Calculated properties

With PET-OMAD-S+D3(BJ) (machine-learned potential), we obtain for a sheet of TiSn2S6 (C2/m) (1 layer) a cleavage energy of 0.57 J/m². Calculations on a $\mathrm{H_{i}}^{×}$ center in orthorhombic WTaN$_{2}$ (Pmm2, no. 25) (32-atom supercell, referenced to the pure elements) with PET-MAD-S 1.6 (machine-learned potential) yield a defect formation enthalpy ΔH$_{f}$ of 1.23 eV. Calculations on ZrPbGeSiO8 (I-4) with DFT (PBEsol) yield an electron effective mass m* of 0.31 mₑ. Calculations on TiS2 (P-3m1) with PBE+D3(BJ) yield an a-axis lattice constant of 3.357 Å, a c-axis length of 5.512 Å, a calculated density of 3.458 g/cm3, a mean NN distance of 2.408 Å and a mean spacing of neighbouring layers of 5.512 Å. Experimentally, it has a = 3.408, c = 5.7 Å (hexagonal) and a density of 3.22 g/cm³ (293 K). With PBE+D3(BJ), we obtain for a sheet of BiAlS3 (P3m1) (1 layer) a heat of formation of -0.67 eV atom⁻¹. Calculations on a $\mathrm{Ti_{Si}}^{×}$ center (site 1 of 2) in orthorhombic Ti$_{3}$TaSi$_{4}$ (Pmmm, no. 47) (32-atom supercell, referenced to the pure elements) with DFT (PBE) (remark: doubtful: it includes the strain energy of another functional's geometry) yield a defect formation enthalpy ΔH$_{f}$ of 0.63 eV. With DFT (PBEsol), we obtain for rhombohedral cobalt metastannate (CoSnO$_{3}$) (R32, no. 155) a largest single-site spin moment (m$_{max}$) of 2.567 μB. With r2SCAN meta-GGA, we obtain for a $\mathrm{Ge_{Ga}}$ center (next to 4 Bi) in trigonal InGa$_{2}$SbBi$_{2}$ (P3m1, no. 156) (on 1 of 8 sublattice sites) an electronic density of states near the Fermi level (within about 0.4 eV) of 0.134 states/eV per atom. Calculations on the (11-20) face of rhombohedral Zn$_{4}$CdS$_{4}$Se (R3m, no. 160) (3.9 Å slab) with DFT (PBEsol) yield an E$_{vac}$ − E$_{VBM}$ of 6.01 eV. With DFT (PBE), we obtain for TiCoSi (P-62m) an electronic density of states near the Fermi level (within about 0.4 eV) of 0.731 states/eV per atom. With DFT-LDA, we obtain for a two-dimensional (2D) nanosheet of graphite (carbon) (P6$_{3}$/mmc, no. 194) (1-layer slab) (remark: doubtful) a work function of 4.49 eV. Measurements on C (graphene, P63/mmc) find a work function of 4.34 eV (monolayer, film). Calculations on the (111) surface of CaF2 (Fm-3m) (12.5 Å film) with DFT (PBE) (remark: doubtful: it includes the strain energy of another functional's geometry) yield a surface formation energy of 0.32 J/m². When the (111) surface of CaF2 (Fm-3m) is measured, the surface energy is 0.45 J/m² (fluorite, single crystal, (111) face, cleavage). With DFT (PBEsol), we obtain for the (10-10) surface of Sn3SeTe2 (P-3m1) (15.1 Å film) a surface formation energy of 0.40 J/m². With PET-OMat-S (machine-learned potential), we obtain for triclinic VTaTeSe$_{7}$ (P1, no. 1) a bulk modulus B of 45 GPa. With DFT-LDA, we obtain for a $\mathrm{Sn_{Hf}}$ center (site 1 of 2) in tetragonal ZrHfN$_{2}$ (P4/nmm, no. 129) (Sn doping level: 12.5%) an electronic density of states near the Fermi level (within about 0.4 eV) of 0.298 states/eV per atom. With DFT-LDA, we obtain for a $\mathrm{Va_{Ga}}^{×}$ center in monoclinic Al$_{2}$GaBN$_{4}$ (Pm, no. 6) (32-atom supercell, referenced to the pure elements) (remark: doubtful: it includes the strain energy of another functional's geometry) a defect formation enthalpy ΔH$_{f}$ of 6.93 eV. With SevenNet-l3i5+D3(BJ) (machine-learned potential), we obtain for a $\mathrm{Va_{In}}^{×}$ center in trigonal InCu$_{2}$AlO$_{4}$ (P-3m1, no. 164) (32-atom supercell, referenced to the pure elements) a defect formation enthalpy ΔH$_{f}$ of 5.26 eV. With r2SCAN+rVV10, we obtain for tetragonal Sc$_{2}$Ba$_{3}$O$_{6}$ (I4/mmm, no. 139) a heat of formation of -3.40 eV atom⁻¹. With DFT (PBEsol), we obtain for orthorhombic LiNa$_{5}$C$_{6}$ (Imm2, no. 44) a heat of formation of 0.27 eV atom⁻¹. Calculations on the (110) face of gallium antimonide-I (13.0 Å slab) with DFT (PBEsol) yield an E$_{vac}$ − E$_{VBM}$ of 4.48 eV. As measured, it has an ionisation energy of 4.76 eV (single crystal, (110) face, photoelectric threshold). Calculations on cubic Sn$_{3}$CaTe$_{4}$ (Pm-3m, no. 221) with DFT (PBEsol) yield a highest Γ-point phonon frequency of the simulation cell of 171.1 cm-1. Calculations on CoMg4O5 (Immm) with DFT-LDA (remark: doubtful: it includes the strain energy of another functional's geometry) yield a heat of formation of -2.58 eV atom⁻¹. With r2SCAN meta-GGA, we obtain for the (11-20) surface of Cd2SSe (R-3m) (7.9 Å film) (remark: doubtful: it includes the strain energy of another functional's geometry) a surface formation energy of 0.59 J/m². With PBE+D3(BJ), we obtain for a two-dimensional (2D) nanosheet of monoclinic ReMoS$_{4}$ (Pm, no. 6) (1-layer slab) a cleavage energy of 0.58 J/m².